First-principles data

We ran TM on GaPtTiLi [No. 215] and found that its D(E) averaged from about 0.4 eV below to about 0.4 eV above E_F is 0.400 states/eV per atom and its energy per atom referenced to the F-43m atomic arrangement is 227.5 meV/atom.
We ran DFT-r2SCAN on Hf6C2B [P-31m] (P-31m order with 33% unlike pairs) and found that its D(E) averaged from about 0.4 eV below to about 0.4 eV above E_F is 0.664 states/eV per atom and its energy per atom referenced to the P-31m-ordered phase with 67% unlike pairs is 17.81 meV/atom.
When NbTe2 [P63/mmc] (-1% biaxial strain in the (0001) plane) is calculated with r2SCAN+D3(BJ), the D(E) averaged from about 0.4 eV below to about 0.4 eV above E_F is 0.628 states/eV per atom, the strain energy E_s is 2.229 meV/atom and the mean in-plane stress σ_∥ (positive = tensile) is -1.202 GPa.
We ran BEEF-vdW on Pt9FeMo2 [No. 123] (on the lattice of Cr2FePt9) and found that its D(E) averaged from about 0.4 eV below to about 0.4 eV above E_F is 1.177 states/eV per atom, its degree of spin polarisation around E_F is -9.05 % and its maximum spin magnetic moment on a single atom is 3.207 μ_B.
When NiSn4 [P3121] (on the lattice of IrSn4) is calculated with BEEF-vdW, the D(E) averaged from about 0.4 eV below to about 0.4 eV above E_F is 0.482 states/eV per atom.
When ZrSnPt3Se10 [P3m1] is calculated with DFT-r2SCAN, the D(E) averaged from about 0.4 eV below to about 0.4 eV above E_F is 0.135 states/eV per atom.
When cubic quadruple perovskite Mn7LaO12 is calculated with DFT-r2SCAN, the D(E) averaged from about 0.4 eV below to about 0.4 eV above E_F is 0.157 states/eV per atom, the degree of spin polarisation around E_F is 99.91 % and the maximum spin magnetic moment on a single atom is 3.901 μ_B. In the lab, Mn7LaO12 (C2/m) shows an ordered moment of 3.86 μB (for Mn, the largest, on the A-site manganese, at 1.5 K, by neutron diffraction, on a powder).
When Sn3VS4Te4 [No. 156] is calculated with rMS-RPBEl, the D(E) averaged from about 0.4 eV below to about 0.4 eV above E_F is 0.396 states/eV per atom, the degree of spin polarisation around E_F is 27.84 % and the maximum spin magnetic moment on a single atom is 1.538 μ_B.